First-principles data

- trigonal SnGeSiO₆ in P312: r2SCAN meta-GGA calculated minimum direct band gap 3.15 eV, calculated SOC-corrected band gap 3.07 eV
- Fr(NH3)NH2 in Pnma: HSE06 hybrid DFT calculated minimum direct band gap 3.49 eV, calculated SOC-corrected band gap 3.46 eV, calculated smallest direct gap including spin–orbit coupling (SOC) 3.49 eV
- C3H8ClNO2 in P21/c: HSE06 hybrid DFT calculated minimum direct band gap 6.08 eV, calculated SOC-corrected band gap 5.94 eV
- triclinic C₉H₁₆ClCuNO₈ in P-1: HSE06 hybrid DFT calculated minimum direct band gap 4.28 eV
- rhombohedral MnCoLa₂O₆: GW (G0W0@r2SCAN) calculated minimum direct band gap 2.15 eV, calculated SOC-corrected band gap 1.72 eV, absolute energy difference between the majority- and minority-spin VBMs 0.52 eV, absolute energy difference between the majority- and minority-spin CBMs 0.28 eV, quasiparticle weight at the valence band maximum 0.63, quasiparticle weight at the conduction band minimum 0.66
- orthorhombic PtK₂O₂ in Cmc2₁: r2SCAN meta-GGA calculated minimum direct band gap 2.23 eV, calculated SOC-corrected band gap 2.17 eV
- SrAg2SiS4 in I222: HSE06 hybrid DFT calculated minimum direct band gap 2.14 eV, calculated SOC-corrected band gap 1.71 eV [observed: SrAg2SiS4 (tetragonal Ag2BaGeS4 type, I-42m): band gap 2.08 eV (powder, diffuse reflectance)]
- monoclinic V₂La₅KO₁₃ in C2/m: HSE06 hybrid DFT calculated minimum direct band gap 4.41 eV, calculated SOC-corrected band gap 4.40 eV
- orthorhombic CuKRbF₄ in Cmcm: HSE06 hybrid DFT calculated minimum direct band gap 2.88 eV
- KMn(SO4)2 in P-1: HSE06 hybrid DFT calculated minimum direct band gap 3.01 eV
- orthorhombic OsNdH₅ in Cmcm: HSE06 hybrid DFT (remark: 4f levels left out) calculated minimum direct band gap 2.55 eV, calculated SOC-corrected band gap 2.40 eV, calculated smallest direct gap including spin–orbit coupling (SOC) 2.47 eV
- Ag3BrCl2 in Cc: HSE06 hybrid DFT calculated minimum direct band gap 2.34 eV, calculated SOC-corrected band gap 2.31 eV
- hexagonal AlHgSe in P-6m2: HSE06 hybrid DFT calculated minimum direct band gap 0.67 eV, calculated SOC-corrected band gap 0.19 eV, calculated smallest direct gap including spin–orbit coupling (SOC) 0.75 eV
- triclinic FeK₄O₄ in P-1: HSE06 hybrid DFT calculated minimum direct band gap 2.62 eV
- Cs3Cd2MnBr9 in P-3m1: HSE06 hybrid DFT calculated minimum direct band gap 2.36 eV
- monoclinic Sm₂PmRb₃S₆ in C2/m: HSE06 hybrid DFT (remark: 4f levels left out) calculated minimum direct band gap 3.47 eV
- monoclinic CuBaBSe₃ in C2/m: HSE06 hybrid DFT calculated minimum direct band gap 1.60 eV, calculated SOC-corrected band gap 1.59 eV
- monoclinic Mn₂NaCl₆ in C2/m: HSE06 hybrid DFT calculated minimum direct band gap 0.63 eV
- trigonal SnBiSe in P3m1: HSE06 hybrid DFT calculated minimum direct band gap 0.40 eV, calculated SOC-corrected band gap 0.00 eV
- monoclinic Tl₃LiTe₂S₆ in C2/m: HSE06 hybrid DFT calculated minimum direct band gap 0.83 eV, calculated SOC-corrected band gap 0.47 eV, calculated smallest direct gap including spin–orbit coupling (SOC) 0.65 eV
- monoclinic SnAg₂Te₂ in C2/c: HSE06 hybrid DFT calculated minimum direct band gap 0.63 eV, calculated SOC-corrected band gap 0.56 eV, calculated smallest direct gap including spin–orbit coupling (SOC) 0.61 eV
- monoclinic Sm₂CeRb₂Se₆ in C2/m: r2SCAN+rVV10 (remark: 4f levels left out) calculated minimum direct band gap 1.17 eV
- trigonal Ga₄In₂O₉ in P-3c1: HSE06 hybrid DFT calculated minimum direct band gap 3.78 eV, calculated SOC-corrected band gap 3.71 eV
- monoclinic C₁₀H₁₂N₂O₁₀Zn₂ in P2₁/c: r2SCAN+rVV10 calculated minimum direct band gap 3.02 eV
- monoclinic C₈H₇BrO₂ in P2₁: HSE06 hybrid DFT calculated minimum direct band gap 4.05 eV, calculated SOC-corrected band gap 3.76 eV
- double perovskite Ba2ScTaO6 in Fm-3m: HSE06 hybrid DFT calculated minimum direct band gap 4.68 eV, calculated SOC-corrected band gap 4.61 eV, calculated smallest direct gap including spin–orbit coupling (SOC) 4.61 eV [observed: band gap 4.66 eV (powder, diffuse reflectance)]
- TiNbI6 in C2/m: r2SCAN+U+rVV10 calculated minimum direct band gap 0.24 eV, calculated SOC-corrected band gap 0.17 eV
- triclinic Nb₂Ca₂O₇ in P-1: HSE06 hybrid DFT calculated minimum direct band gap 5.77 eV, calculated SOC-corrected band gap 5.73 eV [observed: Nb2Ca2O7 (phase not stated): band gap 4.3 eV (powder)]
- La3BeTiS7 in P63: HSE06 hybrid DFT calculated minimum direct band gap 1.63 eV
- tetragonal CuPmOS in P4/nmm: HSE06 hybrid DFT (remark: 4f levels left out) calculated minimum direct band gap 2.85 eV
- triclinic ZnAgCa₂F₈ in P-1: r2SCAN meta-GGA calculated minimum direct band gap 1.58 eV
- trigonal Os₂MgSr₃O₉ in P-3m1: HSE06 hybrid DFT calculated minimum direct band gap 2.51 eV